InGa2As3 in Imm2
functional: GFN1-xTB (tight binding)
volume: 24.4 Å³/atom

TaMoCo6 in P4/mmm, under 2.5 GPa pressure
functional: DFT-PBEsol
volume: 11.3 Å³/atom

SnGeSi2O8 in Pmmm
functional: rigid-ion Morse (force field)
volume: 9.5 Å³/atom

Mo2S3Se in Pm
functional: vdW-DF2
volume: 20.9 Å³/atom

BaCa2PAs in P4mm, +1.6% (100) biaxial strain
functional: DFT-PBE
volume: 37.6 Å³/atom

W2MoO9 in Cmmm, +1% (001) biaxial strain
functional: PET-OMAD-S (machine-learned potential)
volume: 15.3 Å³/atom

Ga3AlSb2As2 in Cm
functional: DFT-PBE
volume: 27.2 Å³/atom

Mg3Zn3S5Se in P3m1
functional: PET-OMat-S (machine-learned potential)
volume: 22.2 Å³/atom

Zr5CN4 in R-3m
functional: DFT-PBEsol
volume: 12.1 Å³/atom

Cd2Sb2O7 in Fd-3m, -1% biaxial strain in the (001) plane
functional: PET-OMat-S+D3(BJ) (machine-learned potential)
volume: 12.6 Å³/atom

BaAs2 in P6/mmm
functional: DFT (LDA)
volume: 27.0 Å³/atom
measured: BaAs2 (Pc): volume 28.99 Å³/atom (diffraction)

Na2Li2OSe in R3m, under 3 GPa pressure
functional: DFT-PBEsol
volume: 15.4 Å³/atom

In6PtGe2O9 in Fm-3m, +0.5% (001) biaxial strain
functional: DFT-PBE
volume: 14.9 Å³/atom
measured: unstrained In6PtGe2O9 (Fm-3m): volume 14.14 Å³/atom (293 K, diffraction)

BaPbHf2O6 in Cm
functional: DFT-r2SCAN
remark: doubtful
volume: 14.5 Å³/atom

hexagonal CdTe in P63mc
functional: DFT-r2SCAN
volume: 35.3 Å³/atom
measured: CdTe (F-43m): volume 34.01 Å³/atom (diffraction)

Ge2SbPO in Cm
functional: DFT-PBEsol
volume: 21.8 Å³/atom

GeSiN2O in P21, -2.4% (001) biaxial strain
functional: DFT-PBEsol
volume: 12.4 Å³/atom

SnSi2Ge3 in Imm2, under uniaxial strain of -3% in the [010] direction
functional: DFT-PBEsol
volume: 23.1 Å³/atom

hexagonal close-packed Ir
functional: DFT-PBEsol
volume: 14.1 Å³/atom
measured: Ir (Fm-3m): volume 14.15 Å³/atom (diffraction)

ScTi3N4 in Pm-3m
functional: DFT-PBEsol
volume: 9.7 Å³/atom

cubic BaMoO3, under 20 GPa pressure
functional: DFT-r2SCAN
volume: 12.1 Å³/atom

Sr2TiSnO6 in P4/mmm
functional: PET-MAD-S 1.6 (machine-learned potential)
volume: 12.7 Å³/atom

Be5Fe2Al4 in C2/m, +1.2% (001) biaxial strain
functional: DFT-PBE
volume: 11.5 Å³/atom

GaCu2InO4 in P2/m
functional: DFT-PBE
volume: 12.8 Å³/atom

stannite Cu2CdSnSe4 in I-42m
functional: DFT-r2SCAN
volume: 24.6 Å³/atom
measured: volume 24.26 Å³/atom (diffraction)

ordered Sn0.5Ge0.25Si0.25 in P-4m2, under 3 GPa pressure
functional: DFT-PBEsol
volume: 26.4 Å³/atom

GdZnPb in P63/mmc
functional: DFT-PBE
volume: 24.8 Å³/atom

Ga4Te2SeS in P3m1
functional: PBE+D3(BJ)
volume: 26.4 Å³/atom

Sr2HfCrO6 in P4/mmm
functional: PET-OMat-S (machine-learned potential)
volume: 13.0 Å³/atom

CuZrN2 in R-3m
functional: WC
remark: doubtful
volume: 10.8 Å³/atom

ordered InSe0.75S0.25 in Pm-3m
functional: DFT-PBEsol
volume: 23.9 Å³/atom

Pb2NbSnO6 in P4/mmm
functional: MACE-MPA-0 (machine-learned potential)
volume: 14.0 Å³/atom